Simulation summary

B2 AlIr by HSE06 hybrid DFT → ΔEf -1.2 eV/atom [lab value: formation enthalpy = -185.5 kJ/mol (powder, direct synthesis calorimetry)]
wurtzite cadmium monosulfide by optB88-vdW → ΔEf -0.7 eV/atom [lab value: formation enthalpy = -161.9 kJ/mol (hexagonal)]
orthorhombic Ba3GeS5 (space group Pnma, #62) by r2SCAN+rVV10 → ΔEf -1.9 eV/atom
geikielite (magnesium titanium trioxide) by PET-OMat (a learned potential that was trained on PBE), at its own relaxed structure and not DFT's → ΔEf -2.9 eV/atom [lab value: formation enthalpy = -1570 kJ/mol (298 K, Kubaschewski's thermochemical tables)]
gamma-trigermanium tetranitride by PBE+D3 → ΔEf -0.1 eV/atom [lab value: Ge3N4 (phase not stated): formation enthalpy = -65.3 kJ/mol (298 K)]
orthorhombic Mg2GeSe4 (space group Pnma, #62) by LAK → ΔEf -0.9 eV/atom
Na2Te (space group Fm-3m) by PET-OMATPES (a learned potential that was trained on r2SCAN), at its own relaxed structure and not DFT's → ΔEf -1.1 eV/atom [lab value: formation enthalpy = -84 kcal/mol (298 K)]
tetragonal UB4 (uranium tetraboride) (space group P4/mbm, #127) by DFT-LDA → ΔEf -0.5 eV/atom [lab value: formation enthalpy = -245.7 kJ/mol, or -0.5093 eV/atom (298 K)]
brownmillerite-type dicalcium ferrite by revPBE+D3 → ΔEf -2.1 eV/atom [lab value: formation enthalpy = -2140 kJ/mol (298 K, thermochemical tables)]
TaCl5 (space group C2/m) by B3LYP (remark: it relaxed far from the starting structure) → ΔEf -1.5 eV/atom [lab value: formation enthalpy = -859.8 kJ/mol (298 K)]
Li2O (space group Fm-3m) by HSE06+D3 → ΔEf -2.1 eV/atom [lab value: formation enthalpy = -599.1 kJ/mol (anti-CaF2 type)]
trirutile cobalt(II) tantalate by r2SCANh → ΔEf -2.8 eV/atom
orthorhombic Mg10Si3O18H4 (space group Pnn2, #34) by RPBE → ΔEf -2.3 eV/atom [lab value: Mg10Si3O18H4 (superhydrous B, Pnnm): formation enthalpy = -9328 kJ/mol (298 K, drop-solution calorimetry)]
θ-copper dialuminide by optB88-vdW → ΔEf -0.2 eV/atom [lab value: formation enthalpy = -40.2 kJ/mol (θ)]
hexagonal Al5Co2 (space group P63/mmc, #194) by r2SCANh → ΔEf -0.4 eV/atom [lab value: formation enthalpy = -70 kcal/mol (hexagonal)]
tetragonal Cs5P5Se12 (space group P-4, #81) by HSEsol → ΔEf -0.7 eV/atom